DFT results

Compound & Symmetry & Case & Method & Formation energy per atom [eV per atom] & experiment \\
\hline
Ba2B5O9Cl & Cc & - & r²SCAN & -2.83 & - \\
tetragonal Be$_{5}$Se$_{4}$I$_{2}$ & P$\bar{4}$m2, no. 115 & - & r2SCAN+rVV10 & -0.84 & - \\
orthorhombic Cu$_{3}$AsS$_{4}$ & - & - & r²SCAN & -0.28 & formation enthalpy -172.2 kJ/mol, or -0.2231 eV/atom (powder, 298 K, EMF) \\
B2S2O9 & C2 & - & r²SCAN & -1.73 & - \\
rhombohedral sodium copper vanadium oxide (NaCuV$_{2}$O$_{6}$) & R$\bar{3}$, no. 148 & - & r²SCAN & -2.18 & - \\
VCrMnAl & F-43m & - & r²SCAN & -0.28 & - \\
monoclinic silver osmium tantalum oxide (Ag$_{2}$OsTaO$_{6}$) & P2$_{1}$/c, no. 14 & - & r²SCAN & -1.50 & - \\
tetragonal manganese iron nitride (MnFeN$_{2}$) & I$\bar{4}$2d, no. 122 & - & r²SCAN & -0.33 & - \\
cubic intermetallic Y$_{4}$NiGa$_{12}$ & Im$\bar{3}$m, no. 229 & - & PBE & -0.57 & - \\
orthorhombic zirconium boride (Zr$_{3}$B$_{4}$) & Immm, no. 71 & - & r²SCAN & -0.87 & - \\
tetragonal intermetallic Ta$_{2}$W$_{3}$Re$_{2}$Ni$_{2}$ & I4/mmm, no. 139 & - & r²SCAN & -0.20 & - \\
CaSbO2Cl & Cmcm & - & r²SCAN & -2.28 & - \\
trigonal calcium tin iodide (Ca$_{2}$SnI$_{6}$) & P$\bar{3}$m1, no. 164 & - & r2SCAN+rVV10 & -1.41 & - \\
rhombohedral Zr$_{3}$N$_{3}$SCl & R$\bar{3}$m, no. 166 & - & r2SCAN+rVV10 & -2.10 & - \\
triclinic vanadium molybdenum oxide (V$_{2}$MoO$_{8}$) & P1, no. 1 & - & r2SCAN+rVV10 & -2.30 & - \\
rhombohedral cesium rubidium bromide (CsRbBr$_{2}$) & R$\bar{3}$m, no. 166 & - & r²SCAN & -2.00 & - \\
tetragonal barium copper germanide (BaCu$_{2}$Ge$_{2}$) & P4/nmm, no. 129 & - & r²SCAN & -0.30 & - \\
monoclinic rubidium bromide (RbBr$_{7}$) & Cm, no. 8 & - & r2SCAN+rVV10 & -0.50 & - \\
Na2La2SnSe5 & C2/m & - & r2SCAN+rVV10 & -1.69 & - \\
cubic double perovskite Sr$_{2}$CoSbO$_{6}$ & - & spin-paired calculation & PBE & -1.87 & - \\
rhombohedral Pb$_{2}$SeS & R$\bar{3}$m, no. 166 & - & r2SCAN+rVV10 & -0.67 & - \\
Hg3AlCl4 & P-1 & - & r2SCAN+D4 & -1.11 & - \\
orthorhombic iron antimonide (FeSb$_{2}$) & Pnnm, no. 58 & - & PBE & -0.02 & formation enthalpy -15.1 kJ/mol (298 K) \\
SrGa2Se4 & Cccm & - & r2SCAN+rVV10 & -1.23 & - \\